Simulation summary

MnCoFe2 [R3m]; GGA-PBE (remark: doubtful); magnetization M: 0.92 μB/atom
ZnFe3Na4As4 [Pmm2]; GGA-PBE; magnetization M: 0.66 μB/atom
SrMnO3 [P63/mmc], spins ferromagnetic; GGA-PBE; magnetization M: 0.60 μB/atom
Al2Mn3La3C2 [P-4m2]; r²SCAN; magnetization M: 1.00 μB/atom
Mg2EuSb2 [P-3m1], at 6 GPa; PBEsol+U; magnetization M: 1.40 μB/atom [lab value: Mg2EuSb2 (trigonal CaAl2Si2-type, P-3m1) at ambient pressure: saturation moment per atom = 1.4 μB (single crystal, in a saturating field, 1.8 K, isothermal magnetization up to 5.5 T)]
MnMgSeTe [Pm], +2% uniaxial strain along [001], other dimensions held; GGA-PBE; magnetization M: 0.00 μB/atom
AlRuLa2O6 [P4/mmm], at 3 GPa; RPBE+U; magnetization M: 0.07 μB/atom
CuMn2Ba2O5 [Cmmm]; PBE+U; magnetization M: 0.00 μB/atom
TiVO4 [Imm2]; r²SCAN+D3(BJ)-ATM; magnetization M: 0.17 μB/atom
Ir3Cr [Pm-3m]; r²SCAN; magnetization M: 0.36 μB/atom
In4RhGd [Pmma]; PBE+U; magnetization M: 0.00 μB/atom
RuVS4 [P21/c], at 5 GPa; WC; magnetization M: 0.49 μB/atom